DFT results

AlN$_{6}$Sc$_{5}$ in C2/m, #12, ε_[100] = +0.75%, uniaxial | PBEsol | volume: 11 Å³ per atom
Al$_{7}$Ni in I4/mmm, #139 | PET-OMAD-S (machine-learned potential) | volume: 15 Å³ per atom
AgCsF$_{2}$ in P4/mmm, #123 | PBEsol | volume: 21 Å³ per atom
AsBInSb in R3m, #160, at 1 GPa | PET-OMat-S (machine-learned potential) | volume: 22 Å³ per atom
GaAl2Sb3 in I-4m2 | PBEsol | volume: 29 Å³ per atom
CrF$_{3}$MoN$_{3}$ in Cm, #8 | PBEsol | volume: 14 Å³ per atom
bct elemental tin in I4/mmm, #139, ε_[100] = -2.4%, uniaxial | PBEsol | volume: 26 Å³ per atom [observed: unstrained Sn (I4/mmm): volume 29.51 Å³/atom (diffraction)]
2H-tungsten(IV) selenide in P6$_{3}$/mmc, #194 | SevenNet-l3i5+D3(BJ) (machine-learned potential) | volume: 20 Å³ per atom [observed: volume 20.15 Å³/atom (diffraction)]